In the lab, HoMnO3 (P63cm) shows a volume of 12.43 Å³/atom (diffraction). Within r2SCAN+U, HoMnO3 in Pnma is found to have a volume of 11.2 Å³ per atom. NiLa2C in #63 was studied in DFT (LDA), where its volume equals 20.1 Å³ per atom. Within DFT-r2SCAN, Zn2PtTa5 in #115 is found to have a volume of 16.6 Å³ per atom. Within r2SCANh, Al8Ag15B8Se32Br in #3 is found to have a volume of 21.9 Å³ per atom. Within DFT-r2SCAN, Pt4BaK in #216 is found to have a volume of 20.3 Å³ per atom. Within DFT-r2SCAN, SnRu3Zr4La in #129 is found to have a volume of 21.5 Å³ per atom. LuHfTiRu3 in P3m1 was studied in DFT-r2SCAN, where its volume equals 16.4 Å³ per atom. Os4TaHfSc2 in #166 was studied in DFT-r2SCAN, where its volume equals 16.4 Å³ per atom. Within DFT-r2SCAN, V2MoO7 in Pa-3 is found to have a volume of 16.2 Å³ per atom. Within DFT-r2SCAN, Sc3Co2Al in Fd-3m is found to have a volume of 16.9 Å³ per atom. Within HSEsol, Sn14Te13S in #148 is found to have a volume of 30.4 Å³ per atom. Within r2SCAN+rVV10, K4Ta5W10N20 in Amm2 is found to have a volume of 11.6 Å³ per atom. Within DFT-r2SCAN, W2Mo2Si8H in Cmm2 (no spin) is found to have a volume of 12.6 Å³ per atom. Within r2SCAN+rVV10, ordered MgTe0.8S0.2 in #119 is found to have a volume of 30.9 Å³ per atom. Sn2Pt3Pd3Si in #189 was studied in DFT-r2SCAN, where its volume equals 16.3 Å³ per atom. Within DFT-r2SCAN, IrLa4O7 in #12 is found to have a volume of 15.5 Å³ per atom. Si33C31 in #156 was studied in DFT-r2SCAN, where its volume equals 10.5 Å³ per atom. Ba3Bi2O8 in C2/c (no spin) was studied in DFT-r2SCAN, where its volume equals 18.5 Å³ per atom. Within DFT-r2SCAN, Ta4HgC2PS2 in P-6m2 is found to have a volume of 16.6 Å³ per atom. V6YSr9O26 in #6 was studied in r2SCAN+U, where its volume equals 15.1 Å³ per atom. Tl4TiS4 in P21/m was studied in r2SCAN+rVV10, where its volume equals 27.9 Å³ per atom. Within DFT-r2SCAN, ordered Hf1.5Zr1.5Mo2N3S4Br2F in #143 is found to have a volume of 19.2 Å³ per atom. CsAl6O2N5 in I-42m was studied in r2SCAN+rVV10, where its volume equals 12.9 Å³ per atom. ordered In0.5Ga0.5P in #112 (spin-restricted) was studied in DFT-r2SCAN, where its volume equals 22.9 Å³ per atom.